Simulation summary

Compound & Symmetry & Functional & Remark & Energy of formation [eV/atom] & lab value \\
\hline
triclinic Mg2OS5ScW & P1, triclinic & r2SCAN+D3(BJ)-ATM & - & -1.6 & - \\
orthorhombic intermetallic Sr2Ni3 & Immm, orthorhombic & DFT (PBEsol) & - & 0.0 & - \\
rhombohedral TiZrVSe6 (titanium zirconium vanadium selenide) & R3, rhombohedral & optB88-vdW & doubtful: it includes the strain energy of another functional's geometry & -1.1 & - \\
monoclinic Na2CaCd2Te4 (sodium calcium cadmium telluride) & C2/m, monoclinic & DFT (r2SCAN) & - & -1.0 & - \\
tetragonal As2In5P2Sb & I-4m2, tetragonal & DFT (r2SCAN) & - & -0.3 & - \\
Mg2Ga & P-62m & PET-MAD-S 1.6 (machine-learned potential) & - & -0.2 & Mg2Ga (P-62c): formation enthalpy = -27.2 kJ/mol (derived from measured fusion and liquid mixing enthalpies, fusion and mixing calorimetry) \\
tetragonal intermetallic TiPtAl2 & P4/mmm, tetragonal & DFT (PBEsol) & - & -0.8 & - \\
tetragonal Al4As5B & I-4, tetragonal & DFT (r2SCAN) & - & -0.4 & - \\
Sr2MnSnO6 & I4/m & r2SCAN+rVV10 & - & -2.6 & - \\
Au3Pd2In & P-6m2 & PET-OMat-S (machine-learned potential) & - & -0.1 & - \\
Ba2Sb2O5 & P21/c & DFT (r2SCAN) & - & -2.2 & - \\
orthorhombic Cl3FRb2V & Immm, orthorhombic & DFT (PBEsol) & not the ground state & -1.9 & - \\
trigonal Bi2Ge2Te5 & - & r2SCAN+rVV10 & - & -0.2 & formation enthalpy = -210 kJ/mol (powder, 298 K, EMF of concentration cells) \\
cubic ZnMgPtSb (zinc magnesium platinum antimonide) & F-43m, cubic & DFT (PBEsol) & - & -0.2 & - \\
cubic LiCu2Si (lithium copper silicide) & Fm-3m, cubic & hybrid DFT (HSE06) & - & -0.2 & - \\
Z-phase CrNTa & P4/nmm, tetragonal & DFT (LDA) & - & -1.0 & - \\
tetragonal Mg2Se2TeZn & I-4m2, tetragonal & DFT (r2SCAN) & - & -1.1 & - \\
In4Ga3Sb3As4 & R3m & DFT (PBEsol) & - & -0.1 & - \\
tetragonal BaGa2Po4 & I422, tetragonal & hybrid DFT (HSE06) & - & -0.7 & - \\
triclinic intermetallic Ba7CaCd2 & P1, triclinic & DFT (PBEsol) & - & -0.1 & - \\
tetragonal intermetallic SrSn2 & I4_1/amd, tetragonal & SevenNet-0 (machine-learned potential) & - & -0.5 & - \\
monoclinic BaN2 (barium nitride) & C2/c, monoclinic & DFT (PBEsol) & - & -0.7 & formation enthalpy = -41 kcal/mol (298 K) \\
monoclinic BiLu2O8Sb & C2, monoclinic & DFT (PBEsol) & - & -2.2 & - \\
trigonal Ta5VC6 (tantalum vanadium carbide) & P-3m1, trigonal & r2SCAN+rVV10 & - & -0.7 & - \\